Relaxed structures from a DFT study of Na on Ge's site in GeSi (F-43m)

They can include metastable forms and reference structures, such as a clean host or a free molecule. Learned potentials proposed many of the starting structures, and made any amorphous part.

A periodic cell (Ge26NaSi27, charge -1), relaxed in HSE06:
54
Lattice="-8.3202 0 8.3202 0 8.3202 8.3202 -8.3202 8.3202 0" pbc="T T T"
Ge -5.534 2.811 2.741
Ge -2.793 0.098 2.773
Ge -8.265 5.497 2.827
Si -4.154 4.219 4.13
Si -6.913 7.014 4.114
Si -9.66 9.766 4.131
Ge -5.527 0.057 5.511
Ge -2.761 2.813 5.508
Ge -5.544 5.599 5.518
Ge -8.324 8.338 5.529
Ge -8.326 2.723 5.607
Si -6.915 4.189 6.897
Si -9.706 6.951 6.915
Si -4.139 7.014 6.886
Si -6.916 9.738 6.897
Si -12.471 9.758 6.912
Si -9.669 12.507 6.895
Ge -2.837 5.506 8.235
Ge -5.612 2.732 8.307
Ge -13.832 5.567 8.278
Ge -8.313 5.555 8.297
Ge -11.095 8.344 8.29
Ge -5.547 8.338 8.303
Ge -8.316 11.098 8.294
Na -8.702 15.808 8.719
Si -15.435 9.615 9.489
Si -4.152 9.768 9.639
Si -9.719 4.194 9.693
Si -12.506 6.998 9.692
Si -6.931 6.951 9.688
Si -9.708 9.727 9.69
Si -12.518 12.437 9.666
Si -6.921 12.508 9.651
Si -10.381 14.596 10.357
Ge -8.275 2.769 11.001
Ge -13.926 8.451 10.999
Ge -11.091 5.612 11.069
Ge -5.529 5.558 11.061
Ge -8.307 8.343 11.076
Ge -11.096 11.099 11.088
Si -15.252 12.483 12.418
Si -9.716 7.001 12.483
Si -12.475 9.692 12.462
Si -6.931 9.756 12.456
Si -9.674 12.427 12.519
Si -12.471 15.285 12.46
Ge -8.298 5.571 13.808
Ge -13.846 11.122 13.829
Ge -11.078 13.871 13.839
Ge -11.012 8.453 13.914
Si -15.162 15.238 15.142
Si -12.436 12.477 15.24
Si -9.489 9.596 15.432
Ge -11.014 11.078 16.569

A periodic cell (Ge26NaSi27, charge +1, net moment 2 μB), relaxed in HSE06 with forces of up to 0.10 eV/Å left:
54
Lattice="-8.3202 0 8.3202 0 8.3202 8.3202 -8.3202 8.3202 0" pbc="T T T"
Ge -5.573 5.544 0.054
Ge -5.482 2.742 2.791
Ge -11.036 8.336 2.779
Ge -5.58 8.276 2.75
Ge -8.295 11.079 2.782
Ge -8.259 5.464 2.85
Si -4.117 4.151 4.177
Si -6.911 6.915 4.193
Si -9.664 9.706 4.188
Ge -8.157 2.771 5.551
Ge -11.075 5.521 5.591
Ge -5.49 5.54 5.564
Ge -13.845 8.299 5.594
Ge -8.297 8.297 5.567
Ge -11.068 11.072 5.564
Ge -5.532 11.072 5.551
Ge -8.299 13.847 5.557
Si -6.921 9.704 6.942
Si -9.675 12.459 6.943
Si -6.872 4.189 6.978
Si -9.69 6.931 6.952
Si -4.127 6.952 6.955
Si -12.448 9.693 6.954
Ge -11.119 2.845 8.349
Ge -8.296 5.55 8.334
Ge -11.08 8.295 8.343
Ge -5.532 8.315 8.323
Ge -13.844 11.059 8.335
Ge -8.299 11.074 8.339
Ge -11.072 13.84 8.313
Si -9.668 4.17 9.723
Si -12.472 6.92 9.723
Si -6.903 6.933 9.716
Si -15.225 9.709 9.743
Si -9.688 9.691 9.712
Si -4.125 9.685 9.694
Si -6.906 12.433 9.742
Si -12.466 12.46 9.733
Si -9.742 15.054 9.875
Ge -11.07 5.538 11.105
Ge -8.297 8.307 11.095
Ge -11.086 11.047 11.103
Ge -13.848 13.856 11.1
Si -12.534 9.673 12.431
Si -9.67 6.926 12.481
Si -6.868 9.66 12.467
Si -15.23 12.47 12.484
Si -12.444 15.215 12.494
Si -9.718 12.398 12.553
Ge -11.129 8.296 13.789
Si -10.28 10.375 14.587
Si -12.525 12.51 15.276
Si -15.228 15.188 15.269
Na -8.903 8.701 16.236

A periodic cell (Ge26NaSi27, charge +1), relaxed in DD-RSH-CAM:
54
Lattice="-8.3202 0 8.3202 0 8.3202 8.3202 -8.3202 8.3202 0" pbc="T T T"
Ge -2.739 2.783 0.123
Ge -5.496 5.477 0.069
Ge -5.651 8.261 2.671
Ge -5.482 2.755 2.825
Ge -8.26 5.454 2.844
Ge -2.738 5.556 2.82
Ge -11.041 8.328 2.828
Si -4.11 4.165 4.202
Si -6.912 6.905 4.186
Si -9.653 9.716 4.206
Ge -5.539 11.068 5.532
Ge -8.172 2.768 5.589
Ge -11.047 5.531 5.595
Ge -5.489 5.557 5.577
Ge -13.803 8.332 5.59
Ge -8.282 8.298 5.572
Ge -11.046 11.098 5.584
Si -4.128 6.98 6.949
Si -6.914 9.712 6.945
Si -6.868 4.19 6.978
Si -9.672 6.939 6.963
Si -12.424 9.718 6.979
Si -9.665 12.487 6.97
Ge -8.289 5.548 8.343
Ge -5.528 8.331 8.339
Ge -13.881 11.039 8.348
Ge -8.291 11.083 8.345
Ge -11.066 13.885 8.322
Ge -11.062 8.299 8.353
Si -15.357 9.587 9.596
Si -12.451 6.914 9.728
Si -6.908 6.945 9.724
Si -9.689 9.712 9.722
Si -6.896 12.43 9.748
Si -12.476 12.47 9.726
Si -9.659 4.188 9.758
Si -4.13 9.676 9.751
Si -9.704 15.091 9.9
Ge -8.292 8.332 11.104
Ge -16.607 11.042 11.07
Ge -11.108 11.059 11.1
Ge -13.855 13.863 11.105
Si -12.605 9.66 12.357
Si -9.687 6.981 12.499
Si -6.874 9.676 12.497
Si -15.239 12.472 12.481
Si -12.444 15.203 12.509
Si -9.727 12.366 12.584
Ge -11.18 8.367 13.771
Ge -8.319 5.572 13.89
Si -10.396 10.504 14.546
Si -12.407 12.4 15.243
Si -15.07 15.114 15.247
Na -9.03 8.546 15.99

A periodic cell (Ge26NaSi27, net moment 1 μB), relaxed in DD-RSH-CAM:
54
Lattice="-8.3202 0 8.3202 0 8.3202 8.3202 -8.3202 8.3202 0" pbc="T T T"
Ge -2.774 2.788 0.088
Ge -5.54 5.521 0.053
Ge -5.607 8.296 2.715
Ge -5.49 2.748 2.821
Ge -8.272 5.489 2.811
Ge -11.021 8.311 2.789
Si -4.111 4.156 4.197
Si -6.906 6.911 4.17
Si -9.655 9.705 4.188
Ge -8.204 2.763 5.56
Ge -11.056 5.51 5.593
Ge -5.505 5.543 5.572
Ge -13.84 8.3 5.611
Ge -8.283 8.293 5.567
Ge -11.054 11.073 5.58
Ge -5.516 11.062 5.555
Ge -8.286 13.868 5.582
Si -6.88 4.161 6.965
Si -9.677 6.927 6.958
Si -4.126 6.938 6.953
Si -12.446 9.7 6.975
Si -6.91 9.7 6.95
Si -9.669 12.469 6.961
Ge -8.293 5.527 8.341
Ge -5.523 8.308 8.34
Ge -8.284 11.078 8.348
Ge -11.054 13.864 8.34
Ge -11.068 8.292 8.352
Ge -13.872 11.041 8.363
Si -15.328 9.593 9.629
Si -9.671 4.157 9.749
Si -12.469 6.918 9.733
Si -6.904 6.918 9.73
Si -9.681 9.696 9.722
Si -4.132 9.675 9.747
Si -6.892 12.447 9.749
Si -12.462 12.452 9.729
Si -9.641 15.16 9.784
Ge -11.061 5.545 11.122
Ge -8.291 8.307 11.113
Ge -16.587 11.046 11.08
Ge -11.083 11.051 11.113
Ge -13.838 13.846 11.118
Si -12.533 9.651 12.424
Si -9.678 6.933 12.507
Si -6.874 9.668 12.5
Si -9.693 12.398 12.546
Si -15.231 12.454 12.495
Si -12.434 15.212 12.514
Ge -11.13 8.309 13.817
Si -10.49 10.545 14.454
Si -12.457 12.443 15.287
Si -15.211 15.203 15.327
Na -8.99 8.787 16.012

A periodic cell (Ge26NaSi27, charge -2, net moment 1 μB), relaxed in DD-RSH-CAM:
54
Lattice="-8.3202 0 8.3202 0 8.3202 8.3202 -8.3202 8.3202 0" pbc="T T T"
Ge -2.721 0.203 2.71
Ge -5.551 2.849 2.731
Ge -8.313 5.507 2.839
Si -4.15 4.238 4.128
Si -6.919 7.014 4.099
Si -9.647 9.828 4.139
Ge -2.753 2.851 5.531
Ge -5.546 5.614 5.522
Ge -8.326 8.351 5.517
Si -6.907 4.173 6.892
Si -9.704 6.954 6.911
Si -4.119 7.008 6.898
Si -12.473 9.732 6.868
Si -6.917 9.748 6.9
Si -9.664 12.555 6.914
Ge -5.64 2.657 8.284
Ge -2.864 5.489 8.29
Ge -13.872 5.618 8.252
Ge -8.303 5.554 8.29
Ge -11.095 8.348 8.287
Ge -5.534 8.347 8.306
Ge -8.316 11.116 8.3
Na -8.819 15.687 8.765
Si -15.523 9.533 9.42
Si -4.156 9.819 9.631
Si -12.564 12.371 9.635
Si -6.938 12.56 9.649
Si -9.712 4.196 9.695
Si -12.52 7.009 9.692
Si -6.922 6.951 9.69
Si -9.706 9.73 9.695
Si -10.529 14.557 10.505
Ge -8.242 2.771 10.984
Ge -5.54 5.514 11.045
Ge -13.955 8.477 10.979
Ge -11.083 5.635 11.065
Ge -8.297 8.346 11.082
Ge -11.104 11.098 11.095
Si -12.305 15.18 12.294
Si -15.273 12.5 12.439
Si -9.707 7.008 12.501
Si -12.474 9.674 12.464
Si -6.882 9.733 12.46
Si -9.647 12.385 12.545
Ge -13.76 16.61 13.748
Ge -13.841 11.129 13.825
Ge -8.267 5.618 13.853
Ge -10.993 8.473 13.94
Ge -8.302 10.991 13.936
Ge -11.058 13.835 13.857
Si -15.2 15.4 15.184
Si -12.458 12.497 15.261
Si -9.433 9.548 15.494
Ge -10.999 11.087 16.545

A periodic cell (Ge26NaSi27, charge -1, net moment 2 μB), relaxed in DD-RSH-CAM:
54
Lattice="-8.3202 0 8.3202 0 8.3202 8.3202 -8.3202 8.3202 0" pbc="T T T"
Ge -5.534 2.812 2.739
Ge -2.787 0.101 2.766
Ge -8.263 5.496 2.826
Si -4.154 4.22 4.129
Si -6.912 7.017 4.11
Si -9.657 9.768 4.13
Ge -5.529 0.057 5.513
Ge -2.76 2.814 5.508
Ge -5.543 5.602 5.517
Ge -8.324 8.338 5.529
Ge -8.328 2.717 5.613
Si -6.915 4.191 6.896
Si -9.707 6.95 6.915
Si -4.136 7.018 6.883
Si -6.915 9.739 6.896
Si -12.47 9.759 6.912
Si -9.666 12.51 6.893
Ge -2.836 5.506 8.232
Ge -5.617 2.728 8.308
Ge -13.836 5.573 8.272
Ge -8.314 5.554 8.298
Ge -11.096 8.343 8.29
Ge -5.547 8.337 8.303
Ge -8.316 11.098 8.294
Na -8.709 15.794 8.729
Si -15.449 9.605 9.472
Si -4.151 9.77 9.636
Si -6.92 12.511 9.647
Si -9.721 4.193 9.694
Si -12.51 7 9.693
Si -6.931 6.951 9.688
Si -9.709 9.726 9.691
Si -12.519 12.436 9.665
Si -10.389 14.585 10.365
Ge -8.272 2.764 10.994
Ge -13.934 8.459 10.99
Ge -11.091 5.615 11.069
Ge -5.527 5.558 11.062
Ge -8.307 8.342 11.078
Ge -11.097 11.098 11.089
Si -15.254 12.482 12.416
Si -9.717 7.003 12.487
Si -12.475 9.688 12.463
Si -6.932 9.758 12.456
Si -9.672 12.425 12.52
Si -12.468 15.288 12.457
Ge -8.294 5.577 13.81
Ge -13.844 11.123 13.827
Ge -11.079 13.87 13.838
Ge -11.003 8.462 13.923
Si -12.434 12.476 15.244
Si -15.175 15.255 15.154
Si -9.47 9.583 15.449
Ge -11.006 11.072 16.563

A periodic cell (Ge26NaSi27, charge -1), relaxed in DD-RSH-CAM with forces of up to 0.19 eV/Å left:
54
Lattice="-8.3202 0 8.3202 0 8.3202 8.3202 -8.3202 8.3202 0" pbc="T T T"
Ge -2.717 0.305 2.694
Ge -5.568 2.892 2.726
Ge -8.349 5.517 2.893
Si -4.157 4.252 4.136
Si -6.928 7.02 4.122
Si -9.641 9.848 4.175
Ge -5.355 0.012 5.342
Ge -2.747 2.894 5.548
Ge -5.558 5.612 5.533
Ge -8.333 8.352 5.536
Ge -11.042 5.483 5.571
Si -6.914 4.162 6.895
Si -9.701 6.948 6.925
Si -4.143 7.015 6.905
Si -12.436 9.735 6.864
Si -6.938 9.759 6.918
Si -9.674 12.594 6.957
Ge -5.66 2.621 8.259
Ge -8.31 5.537 8.295
Ge -2.919 5.503 8.328
Ge -13.864 5.628 8.272
Ge -11.089 8.344 8.296
Ge -5.556 8.349 8.309
Ge -8.331 11.133 8.314
Na -8.681 15.595 8.646
Si -15.529 9.519 9.446
Si -4.198 9.844 9.618
Si -12.594 12.325 9.636
Si -9.722 4.192 9.702
Si -6.936 6.946 9.685
Si -12.514 7.018 9.705
Si -9.712 9.737 9.7
Si -6.978 12.597 9.657
Si -10.488 14.71 10.47
Ge -8.252 2.773 10.991
Ge -5.576 5.483 11.024
Ge -13.957 8.469 10.998
Ge -11.089 5.632 11.07
Ge -8.306 8.342 11.075
Ge -11.115 11.091 11.107
Si -12.229 15.047 12.215
Si -6.878 9.735 12.424
Si -9.72 7.017 12.495
Si -12.486 9.676 12.48
Si -15.279 12.488 12.456
Si -9.647 12.341 12.576
Ge -8.284 5.63 13.847
Ge -13.856 11.122 13.841
Ge -11.006 8.465 13.947
Ge -8.281 10.953 13.954
Si -15.052 15.355 15.039
Si -12.476 12.485 15.269
Si -9.451 9.528 15.505
Ge -11.003 11.086 16.551

A periodic cell (Ge26NaSi27, charge +1, net moment 2 μB), relaxed in DD-RSH-CAM:
54
Lattice="-8.3202 0 8.3202 0 8.3202 8.3202 -8.3202 8.3202 0" pbc="T T T"
Ge -5.578 5.553 0.068
Ge -5.601 8.273 2.737
Ge -5.472 2.745 2.791
Ge -2.75 5.535 2.787
Ge -11.029 8.333 2.78
Ge -8.268 5.461 2.859
Si -4.112 4.149 4.186
Si -6.915 6.911 4.2
Si -9.66 9.708 4.187
Ge -5.532 11.078 5.545
Ge -8.143 2.758 5.568
Ge -11.079 5.524 5.597
Ge -5.484 5.546 5.568
Ge -13.836 8.301 5.597
Ge -8.295 8.302 5.572
Ge -11.059 11.072 5.572
Ge -8.295 13.86 5.567
Si -6.915 9.709 6.942
Si -9.671 12.462 6.949
Si -6.862 4.189 6.983
Si -9.686 6.93 6.954
Si -4.119 6.953 6.961
Si -12.445 9.697 6.961
Ge -11.116 2.848 8.346
Ge -8.294 5.547 8.334
Ge -11.074 8.296 8.345
Ge -5.532 8.317 8.325
Ge -13.852 11.05 8.348
Ge -8.298 11.073 8.343
Ge -11.057 13.852 8.327
Si -9.666 4.168 9.725
Si -12.466 6.924 9.728
Si -6.902 6.93 9.719
Si -15.266 9.656 9.695
Si -9.689 9.693 9.719
Si -4.117 9.681 9.694
Si -12.464 12.46 9.73
Si -6.909 12.43 9.751
Si -9.703 15.088 9.856
Ge -8.294 8.309 11.097
Ge -11.094 11.047 11.107
Ge -16.611 11.064 11.084
Ge -13.848 13.852 11.104
Si -12.548 9.664 12.422
Si -9.669 6.924 12.479
Si -6.858 9.658 12.466
Si -15.24 12.465 12.48
Si -12.441 15.216 12.491
Si -9.721 12.38 12.572
Ge -11.132 8.297 13.782
Si -10.306 10.403 14.551
Si -12.533 12.511 15.282
Si -15.225 15.206 15.285
Na -8.946 8.696 16.179

A periodic cell (Ge26NaSi27, net moment 1 μB), relaxed in HSE06 with forces of up to 0.10 eV/Å left:
54
Lattice="-8.3202 0 8.3202 0 8.3202 8.3202 -8.3202 8.3202 0" pbc="T T T"
Ge -2.782 0.16 2.768
Ge -5.538 2.831 2.759
Ge -8.278 5.512 2.869
Si -4.153 4.229 4.15
Si -6.91 7.013 4.144
Si -9.665 9.783 4.166
Ge -5.482 0.096 5.479
Ge -2.759 2.836 5.536
Ge -11.065 5.55 5.54
Ge -5.54 5.605 5.54
Ge -8.321 8.349 5.544
Ge -8.322 2.725 5.622
Si -6.916 4.19 6.91
Si -9.699 6.958 6.928
Si -4.149 7.024 6.906
Si -12.45 9.762 6.935
Si -6.931 9.751 6.919
Si -9.685 12.528 6.939
Ge -5.612 2.734 8.309
Ge -11.02 2.771 8.282
Ge -2.863 5.531 8.275
Ge -13.811 5.567 8.345
Ge -8.313 5.558 8.304
Ge -11.079 8.349 8.307
Ge -5.559 8.351 8.314
Ge -8.321 11.116 8.316
Na -8.558 15.748 8.53
Si -15.411 9.629 9.534
Si -9.715 4.205 9.705
Si -12.481 7.019 9.725
Si -6.942 6.961 9.691
Si -9.716 9.749 9.711
Si -4.175 9.787 9.651
Si -12.534 12.435 9.677
Si -6.941 12.521 9.686
Si -10.307 14.736 10.306
Ge -8.299 2.773 11.015
Ge -13.924 8.446 11.03
Ge -11.083 5.61 11.09
Ge -5.553 5.557 11.056
Ge -8.313 8.354 11.077
Ge -11.103 11.123 11.105
Si -15.245 12.474 12.433
Si -12.427 15.239 12.419
Si -9.724 7.028 12.486
Si -12.474 9.709 12.476
Si -6.942 9.763 12.455
Si -9.666 12.425 12.54
Ge -8.337 5.578 13.812
Ge -13.857 11.12 13.848
Ge -11.022 8.46 13.935
Si -14.96 15.087 14.971
Si -12.441 12.473 15.241
Si -9.511 9.62 15.441

A periodic cell (Ge26NaSi27, charge +1), relaxed in DD-RSH-CAM:
54
Lattice="-8.3202 0 8.3202 0 8.3202 8.3202 -8.3202 8.3202 0" pbc="T T T"
Ge -2.786 2.826 0.06
Ge -5.553 5.534 0.064
Ge -5.591 8.281 2.736
Ge -5.49 2.742 2.799
Ge -8.26 5.476 2.832
Ge -2.747 5.541 2.795
Ge -11.039 8.326 2.781
Si -4.121 4.152 4.179
Si -6.91 6.914 4.186
Si -9.664 9.7 4.182
Ge -5.534 11.073 5.549
Ge -8.176 2.778 5.559
Ge -11.067 5.523 5.586
Ge -5.496 5.541 5.564
Ge -13.84 8.315 5.592
Ge -8.293 8.297 5.563
Ge -11.065 11.074 5.558
Ge -8.313 13.862 5.566
Si -9.687 6.934 6.95
Si -6.919 9.703 6.941
Si -9.68 12.458 6.945
Si -6.873 4.184 6.979
Si -4.13 6.946 6.955
Si -12.44 9.699 6.957
Ge -8.297 5.551 8.332
Ge -11.076 8.296 8.344
Ge -5.532 8.316 8.326
Ge -13.846 11.059 8.342
Ge -8.299 11.075 8.336
Ge -11.076 13.841 8.317
Si -9.666 4.176 9.731
Si -12.463 6.921 9.729
Si -6.908 6.934 9.717
Si -15.245 9.677 9.698
Si -9.689 9.696 9.713
Si -4.131 9.68 9.711
Si -6.905 12.43 9.739
Si -12.468 12.46 9.736
Si -9.729 15.07 9.852
Ge -8.299 8.312 11.097
Ge -16.615 11.067 11.087
Ge -11.086 11.052 11.109
Ge -13.854 13.86 11.103
Si -12.536 9.67 12.431
Si -9.676 6.937 12.486
Si -6.88 9.667 12.477
Si -9.707 12.407 12.546
Si -15.234 12.467 12.483
Si -12.447 15.213 12.497
Ge -11.131 8.302 13.805
Si -10.306 10.383 14.598
Si -12.497 12.486 15.269
Si -15.183 15.172 15.263
Na -8.902 8.697 16.224

A periodic cell (Ge26NaSi27, charge -1), relaxed in DD-RSH-CAM with forces of up to 0.15 eV/Å left:
54
Lattice="-8.3202 0 8.3202 0 8.3202 8.3202 -8.3202 8.3202 0" pbc="T T T"
Ge -5.625 5.577 0.047
Ge -10.986 8.291 2.741
Ge -5.483 2.718 2.797
Si -6.91 6.909 4.144
Si -4.119 4.143 4.175
Si -9.64 9.704 4.152
Ge -11.067 11.045 5.549
Ge -8.155 2.712 5.611
Ge -11.072 5.513 5.607
Ge -5.503 5.543 5.553
Ge -13.866 8.255 5.637
Ge -8.287 8.286 5.551
Ge -8.266 13.839 5.575
Si -4.112 6.924 6.945
Si -6.903 9.692 6.934
Si -9.677 12.438 6.93
Si -6.842 4.153 6.981
Si -9.676 6.925 6.958
Si -12.468 9.695 6.966
Ge -8.289 5.518 8.332
Ge -11.087 8.284 8.343
Ge -5.516 8.298 8.324
Ge -8.287 11.062 8.337
Ge -11.055 13.826 8.327
Ge -11.123 2.841 8.352
Ge -13.859 11.027 8.41
Si -15.425 9.557 9.52
Si -9.663 4.141 9.747
Si -12.505 6.931 9.736
Si -6.892 6.908 9.721
Si -9.68 9.674 9.711
Si -4.104 9.669 9.707
Si -12.452 12.448 9.722
Si -6.905 12.432 9.757
Si -9.606 15.09 9.752
Ge -13.977 8.351 11.001
Ge -11.076 5.539 11.095
Ge -8.289 8.289 11.108
Ge -16.531 11.043 11.068
Ge -11.081 11.031 11.103
Ge -13.817 13.847 11.118
Ge -8.303 13.751 11.178
Si -12.544 9.637 12.41
Si -9.675 6.9 12.497
Si -6.857 9.641 12.498
Si -15.227 12.456 12.485
Si -12.419 15.226 12.507
Si -9.723 12.317 12.624
Ge -11.123 8.296 13.792
Ge -13.822 11.073 13.873
Si -10.469 10.536 14.417
Si -12.538 12.522 15.316
Si -15.378 15.276 15.378
Na -9.109 8.821 16.116

A periodic cell (Ge26NaSi27, charge -1), relaxed in r2SCAN with forces of up to 0.12 eV/Å left:
54
Lattice="-8.3202 0 8.3202 0 8.3202 8.3202 -8.3202 8.3202 0" pbc="T T T"
Ge -5.682 8.333 2.666
Ge -5.464 2.737 2.781
Ge -10.998 8.287 2.754
Si -6.92 6.892 4.149
Si -9.642 9.705 4.148
Si -4.101 4.153 4.17
Ge -8.287 8.288 5.543
Ge -11.054 11.057 5.549
Ge -8.085 2.7 5.623
Ge -11.095 5.532 5.617
Ge -5.479 5.556 5.554
Ge -13.844 8.247 5.624
Si -4.089 6.943 6.947
Si -6.899 9.697 6.922
Si -9.658 12.455 6.924
Si -6.815 4.169 6.99
Si -9.674 6.927 6.954
Si -12.457 9.695 6.957
Na -0.897 8.685 7.904
Ge -11.131 2.871 8.324
Ge -8.278 5.531 8.33
Ge -11.079 8.293 8.34
Ge -5.506 8.313 8.317
Ge -8.281 11.069 8.331
Ge -11.041 13.833 8.329
Ge -5.65 13.92 8.35
Ge -13.852 11.021 8.403
Si -15.433 9.571 9.507
Si -9.663 4.154 9.734
Si -12.511 6.936 9.717
Si -6.882 6.921 9.716
Si -9.673 9.681 9.708
Si -4.085 9.678 9.695
Si -12.453 12.453 9.707
Si -6.911 12.443 9.757
Si -9.642 15.026 9.854
Ge -11.074 5.559 11.083
Ge -8.276 8.305 11.106
Ge -16.544 11.046 11.054
Ge -11.101 11.024 11.083
Ge -13.82 13.845 11.107
Ge -8.32 13.7 11.229
Si -12.576 9.633 12.378
Si -9.667 6.915 12.489
Si -6.818 9.642 12.484
Si -15.245 12.459 12.466
Si -12.424 15.227 12.499
Si -9.816 12.203 12.739
Ge -11.132 8.322 13.763
Ge -13.833 11.081 13.849
Ge -16.571 13.86 13.886
Si -10.366 10.49 14.466
Si -12.573 12.538 15.31
Si -15.376 15.322 15.351

A periodic cell (Ge26NaSi27, charge +1), relaxed in HSE06:
54
Lattice="-8.3202 0 8.3202 0 8.3202 8.3202 -8.3202 8.3202 0" pbc="T T T"
Ge -2.746 2.79 0.111
Ge -5.5 5.483 0.074
Ge -5.627 8.275 2.695
Ge -5.49 2.756 2.82
Ge -8.258 5.463 2.838
Ge -2.737 5.551 2.814
Ge -11.051 8.332 2.82
Ge -8.291 11.049 2.761
Si -4.117 4.166 4.196
Si -6.911 6.912 4.183
Si -9.661 9.711 4.203
Ge -5.536 11.068 5.54
Ge -8.185 2.779 5.573
Ge -11.051 5.528 5.596
Ge -5.497 5.552 5.576
Ge -0.01 5.556 5.558
Ge -13.808 8.336 5.581
Ge -8.287 8.298 5.57
Ge -11.055 11.094 5.577
Si -4.138 6.975 6.948
Si -6.914 9.707 6.947
Si -6.878 4.187 6.975
Si -9.676 6.937 6.961
Si -12.428 9.714 6.975
Si -9.672 12.479 6.966
Ge -8.291 5.549 8.344
Ge -2.759 5.551 8.311
Ge -11.066 8.298 8.35
Ge -5.528 8.329 8.344
Ge -13.873 11.048 8.343
Ge -8.293 11.08 8.342
Si -15.318 9.627 9.636
Si -12.453 6.918 9.732
Si -6.907 6.941 9.725
Si -9.688 9.707 9.72
Si -4.134 9.687 9.744
Si -6.902 12.435 9.742
Si -12.475 12.469 9.732
Si -9.661 4.184 9.753
Si -9.749 15.06 9.916
Ge -8.289 8.328 11.104
Ge -11.099 11.058 11.103
Ge -13.851 13.865 11.107
Si -12.578 9.666 12.384
Si -9.687 6.977 12.493
Si -6.882 9.684 12.493
Si -15.231 12.472 12.482
Si -12.444 15.204 12.509
Si -9.726 12.384 12.573
Ge -11.166 8.352 13.787
Si -10.384 10.484 14.558
Si -12.418 12.414 15.249
Si -15.048 15.076 15.2
Na -8.969 8.57 16.025

A periodic cell (Ge26NaSi27, atomic moments summing to 0.4 μB), relaxed in HSE06 with forces of up to 0.12 eV/Å left:
54
Lattice="-8.3202 0 8.3202 0 8.3202 8.3202 -8.3202 8.3202 0" pbc="T T T"
Ge -2.78 2.792 0.083
Ge -5.537 5.516 0.052
Ge -5.596 8.293 2.725
Ge -5.491 2.751 2.819
Ge -8.273 5.485 2.817
Ge -11.027 8.316 2.792
Si -4.111 4.156 4.197
Si -6.907 6.911 4.172
Si -9.656 9.705 4.19
Ge -8.207 2.767 5.553
Ge -11.056 5.513 5.594
Ge -5.505 5.542 5.571
Ge -13.838 8.305 5.605
Ge -8.283 8.294 5.568
Ge -11.055 11.073 5.579
Ge -5.517 11.06 5.555
Ge -8.291 13.862 5.574
Si -4.129 6.939 6.95
Si -6.884 4.161 6.96
Si -9.676 6.926 6.958
Si -12.443 9.698 6.974
Si -6.909 9.698 6.952
Si -9.669 12.466 6.96
Ge -8.292 5.527 8.34
Ge -5.522 8.308 8.342
Ge -8.284 11.077 8.349
Ge -11.061 13.858 8.334
Ge -11.067 8.29 8.352
Ge -13.865 11.051 8.354
Si -9.676 4.158 9.744
Si -12.469 6.916 9.731
Si -6.904 6.919 9.729
Si -15.301 9.62 9.657
Si -9.68 9.694 9.721
Si -4.133 9.68 9.745
Si -6.894 12.448 9.749
Si -12.462 12.452 9.732
Si -9.662 15.14 9.8
Ge -11.062 5.544 11.12
Ge -8.291 8.306 11.113
Ge -11.082 11.05 11.111
Ge -16.595 11.057 11.087
Ge -13.838 13.848 11.118
Si -12.529 9.655 12.427
Si -9.681 6.933 12.503
Si -6.875 9.672 12.496
Si -9.701 12.398 12.547
Si -15.226 12.454 12.495
Si -12.434 15.21 12.515
Ge -11.13 8.309 13.816
Si -10.483 10.539 14.459
Si -12.459 12.443 15.282
Si -15.199 15.184 15.307
Na -8.978 8.785 16.024

A periodic cell (Ge26NaSi27, charge -1), relaxed in HSE06 with forces of up to 0.11 eV/Å left:
54
Lattice="-8.3202 0 8.3202 0 8.3202 8.3202 -8.3202 8.3202 0" pbc="T T T"
Ge -2.735 0.324 2.712
Ge -5.576 2.896 2.734
Ge -8.358 5.526 2.896
Si -4.156 4.252 4.138
Si -6.93 7.02 4.13
Si -9.645 9.862 4.183
Ge -5.344 0.014 5.339
Ge -5.557 5.61 5.534
Ge -8.335 8.36 5.536
Ge -2.749 2.904 5.559
Ge -11.037 5.483 5.571
Si -6.912 4.162 6.899
Si -9.698 6.951 6.924
Si -4.149 7.014 6.909
Si -12.435 9.736 6.869
Si -6.935 9.759 6.916
Si -9.676 12.595 6.973
Ge -11.004 2.778 8.24
Ge -5.662 2.619 8.264
Ge -8.306 5.543 8.294
Ge -2.932 5.504 8.343
Ge -13.859 5.615 8.281
Ge -11.086 8.344 8.297
Ge -5.556 8.356 8.312
Ge -8.328 11.129 8.316
Na -8.7 15.541 8.56
Si -15.532 9.503 9.445
Si -4.205 9.858 9.621
Si -12.6 12.319 9.642
Si -9.716 4.201 9.704
Si -6.934 6.949 9.685
Si -12.508 7.013 9.705
Si -9.711 9.737 9.703
Si -6.986 12.595 9.665
Si -10.479 14.749 10.461
Ge -8.256 2.771 10.986
Ge -5.581 5.479 11.022
Ge -13.955 8.46 10.999
Ge -11.084 5.633 11.076
Ge -8.304 8.343 11.077
Ge -11.115 11.089 11.109
Si -12.204 15.037 12.188
Si -6.881 9.733 12.431
Si -9.712 7.014 12.5
Si -12.484 9.669 12.474
Si -15.278 12.48 12.457
Si -9.649 12.344 12.574
Ge -13.852 11.116 13.836
Ge -8.283 5.62 13.853
Ge -11.012 8.459 13.944
Ge -8.283 10.965 13.952
Si -15.018 15.337 15.024
Si -12.477 12.482 15.264
Si -9.467 9.544 15.494
